Computed values

HSE06 run on Al3B2P5 [R3m], substitutional gallium on the aluminum site (Ga_Al) (site 2 of 3), 1/9 substitution (remark: doubtful: it includes the strain energy of another functional's geometry) finished: substitution energy E_sub = 0.32 eV
HSE06 run on MoSi3C4 [Pmm2], neutral molybdenum-site vacancy (V_Mo), 32-atom supercell finished: DOS near EF (about ±0.4 eV) = 0.172 states/eV per atom
r2SCAN run on TaSn2S6 [C2/m] finished: DOS near EF (about ±0.2 eV) = 0.176 states/eV per atom
r2SCAN+SOC run on Sc3InAl2N6 [Pmmm], substitutional silicon on the aluminum site (Si_Al), 1/8 substitution (remark: doubtful: it includes the strain energy of another functional's geometry) finished: substitution energy E_sub = 2.27 eV
OFR2 run on Ti6O [C2/m] finished: DOS near EF (about ±0.4 eV) = 0.859 states/eV per atom
HSE06 run on Sc5BiSe4 [Immm], (001) surface, 9.7 Å film (remark: doubtful: it includes the strain energy of another functional's geometry) finished: surface energy γ = 0.84 J m-2
optPBE-vdW run on Co2PtNi3 [Amm2], (010) surface, 6.4 Å slab (remark: doubtful) finished: DOS near EF (about ±0.2 eV) = 1.296 states/eV per atom
r2SCAN run on Y3ScAl4 [Im-3m] finished: DOS near EF (about ±0.4 eV) = 0.421 states/eV per atom, GH = 39.29 GPa, VRH Young's modulus = 99.01 GPa, mixing energy relative to YAl and ScAl in the Pm-3m structure = 27.91 meV per atom, ν_VRH = 0.260
HSE06 run on CaTlBr3 [P21/m], sheet, 2 layers finished: calculated direct band gap = 4.714 eV
r2SCAN+rVV10 run on MgPt2Ni [I4/mmm], (100) surface, 7.8 Å slab finished: vacuum work function = 4.61 eV
HISS run on HfTaS2Se2 [C2/m], two-dimensional (2D) nanosheet, 4 monolayers finished: calculated VBM–CBM gap = 0.00 eV
PBEsol run on Sr2LaLuF10 [C2] finished: V/N = 14.0 Å3/atom
PBEsol run on VPt5Ni6 [Immm], (001) surface, 16.9 Å slab finished: vacuum work function = 5.29 eV
LDA run on CdHgTe2 [I-42d], substitutional lead on the cadmium site (Pb_Cd), 1/8 substitution (remark: doubtful: it includes the strain energy of another functional's geometry) finished: substitution energy E_sub = 0.84 eV
DD-r2SCANH run on zirconium orthogermanate [C2/c], substitutional copper on the zirconium site (Cu_Zr), 1/4 substitution finished: calculated largest eigenvalue gap in the neighborhood of the Fermi level = 3.575 eV, total spin moment per cell = 3 μB, largest on-site spin moment = 1.035 μB
HISS run on Ba4Rh2AuZn [P-6m2], (11-20) surface, 11.3 Å slab finished: DOS near EF (about ±0.2 eV) = 0.517 states/eV per atom
HSE06 run on BaIrGa2 [R-3m], (11-20) surface, 8.6 Å slab finished: DOS near EF (about ±0.2 eV) = 0.549 states/eV per atom
r2SCAN run on ScPd6Sb [P4/mmm], substitutional gallium on the antimony site (Ga_Sb), 1/4 substitution finished: substitution energy E_sub = -0.47 eV
PBEsol run on cotunnite-type manganese difluoride [Pnma] (remark: not the ground state) finished: largest on-site spin moment = 4.381 μB; vs experiment: MnF2 (P42/mnm): ordered moment = 5.04 μB (for Mn, the spin part alone, by magnetic x-ray diffraction)
HSE06 run on IrBiO4 [P21/c], (001) surface, 3.7 Å film finished: valence band maximum below the vacuum level = 6.18 eV
LDA run on Al3BP3As [Pmm2], (010) surface, 9.3 Å film finished: valence band maximum below the vacuum level = 5.17 eV
MS-PBEl run on Ca2VO3 [C2/m] finished: largest on-site spin moment = 2.503 μB
rev-vdW-DF2 run on Nb6SeS3 [Amm2] finished: formation enthalpy = -0.79 eV per atom
HSE06+D3(BJ) run on Hf4S5Se2Te [Cm] (remark: doubtful: the average over energy may be far from the value at the Fermi level itself, and can even change the other way) finished: DOS near EF (about ±0.4 eV) = 0.067 states/eV per atom
LDA run on Ir7Rh [Fm-3m], neutral iridium-site vacancy (V_Ir) (next to 12 Ir), in the rhodium-rich limit, using a cell of 32 atoms (remark: doubtful: it includes the strain energy of another functional's geometry) finished: energy of formation = 2.22 eV
PBEsol run on Ba2ZnAl [R3m], (11-20) surface, 8.9 Å film finished: vacuum work function = 2.70 eV
PET-OMat-S (machine-learned potential) run on YPd2Sn2 [P4/nmm], (100) surface, 4.4 Å slab finished: surface energy γ = 0.72 J m-2
HSE06 run on WAl12 [Im-3], V substituting for W, 1 in 4 (remark: doubtful) finished: DOS near EF (about ±0.4 eV) = 0.297 states/eV per atom
r2SCAN run on Ta2V3W [R-3m], neutral tantalum-site vacancy (v_Ta), 24-atom supercell finished: DOS near EF (about ±0.4 eV) = 0.937 states/eV per atom
PET-OMat-S (machine-learned potential) run on La2CoSi [R3m], neutral silicon-site vacancy (V_Si), 28-site supercell, all Δμ = 0 relative to the elemental phases finished: energy of formation = 2.81 eV
vdW-DF2 run on HfPd3 [Pm-3m], Zr substituting for Hf, 1 in 8 (remark: doubtful: the average over energy may be far from the value at the Fermi level itself, and can even change the other way) finished: DOS near EF (about ±0.4 eV) = 0.798 states/eV per atom
PBEsol+DMFT run on Ti4CrN5 [I4/mmm], (110) surface, 8.4 Å slab (remark: not the ground state) finished: largest paramagnetic-state d-shell local moment at long times = 3.684 μB, largest equal-time local magnetic moment of any d shell = 3.817 μB